{"formula": "lanthanum gold oxide LaAuO2", "sg": "#166", "case": "at a pressure of 12 GPa", "xc": "vdW-DF-C09", "atomic volume [Å³ per atom]": 17.5}
{"formula": "Nb-Fe compound Nb5Fe", "sg": "#123", "case": "(001)-plane biaxial strain: +1.6%, cell clamped out of plane", "xc": "TASK", "DOS within ~0.2 eV of EF [states/eV per atom]": 0.978, "spin polarization around the Fermi energy [%]": 9.17, "highest spin magnetic moment among all atomic sites [μB]": 2.698}
{"formula": "CsPbBr3", "sg": "Cmcm", "xc": "DFT (LDA)", "remark": "doubtful: it relaxed to a cell whose proportions differ from the given one's by over 8%", "formation energy from the elements [eV atom⁻¹]": -1.60}
{"formula": "antiperovskite SnCa3O", "sg": "#221", "case": "biaxially strained by -0.75% in the (111) plane", "xc": "B1WC", "calculated band gap Eg [eV]": 0.55}
{"formula": "copper mercury lead selenide Cu2HgPbSe4", "sg": "#121", "xc": "hybrid DFT (HSE06)", "calculated band gap Eg [eV]": 0.00}
{"formula": "GaInAlBAs4", "sg": "#6", "xc": "PBEsol+D4", "remark": "doubtful: the gap is so narrow that the bands may be inverted", "me* [m0]": 0.20}
{"formula": "cadmium gallium selenide CdGa2Se4", "sg": "#111", "case": "at the lattice parameters of ZnGa2Se4", "xc": "r2SCAN+D3(BJ)", "calculated Eg^dir [eV]": 1.708, "observed": "unstrained CdGa2Se4 (I-4): smallest direct gap = 2.41 eV (optical absorption)"}
{"formula": "CsLiSnBr4Cl2", "sg": "C2", "case": "-2% biaxial strain in the (001) plane", "xc": "DD-RSH-CAM", "calculated Eg^dir [eV]": 5.396}
{"formula": "Mn2SnNi9", "sg": "P-3m1", "xc": "DFT (r2SCAN)", "frequency of the lowest Γ-point optical mode (negative values denote imaginary frequencies) [cm-1]": 104.1}
{"formula": "strontium zirconium fluoride SrZrF6", "sg": "#225", "xc": "SG4", "remark": "doubtful", "me* [m0]": 3.37}
{"formula": "L12 TiPd3", "sg": "Pm-3m", "xc": "DFT (r2SCAN)", "cell parameter a [Å]": 3.893, "ρ [g/cm^3]": 10.33, "mean nearest-neighbor separation [Å]": 2.753, "d_min(Pd–first shell) [Å]": 2.753, "longest Pd bond length in the first coordination shell [Å]": 2.753, "observed": "a = 3.82 Å (diffraction)"}
{"formula": "MoP", "sg": "P-6m2", "case": "+3% biaxial strain in the (11-20) plane, other dimensions held", "xc": "DFT (LDA)", "remark": "without LO-TO splitting", "highest-frequency Γ mode without LO–TO splitting [cm-1]": 386, "observed": "unstrained MoP (P-6m2): highest zone-centre phonon = 409 cm⁻¹ (single crystal, Raman at room temperature)"}
{"formula": "Au-Mn-Cu compound Au4MnCu", "sg": "#10", "xc": "hybrid DFT (HSE06)", "DOS within ~0.4 eV of EF [states/eV per atom]": 0.250, "spin polarization around the Fermi energy [%]": -10.27, "highest spin magnetic moment among all atomic sites [μB]": 4.522}
{"formula": "Hf-Ru-In compound Hf3RuIn2", "sg": "#123", "xc": "DFT (r2SCAN)", "calculated band gap Eg [eV]": 0.00}
{"formula": "Sr3Ba3P3ICl2", "sg": "#8", "case": "biaxially strained by -3.6% in the (001) plane", "xc": "hybrid DFT (HSE06)", "calculated Eg^dir [eV]": 2.012, "strain-induced change in total energy [meV atom⁻¹]": 18.25, "average of the two in-plane principal stresses (tension taken as positive) [GPa]": -2.418}
{"formula": "KAg3ZrSe4", "sg": "P-43m", "xc": "hybrid DFT (HSE06)", "atomic volume [Å³ per atom]": 30.8}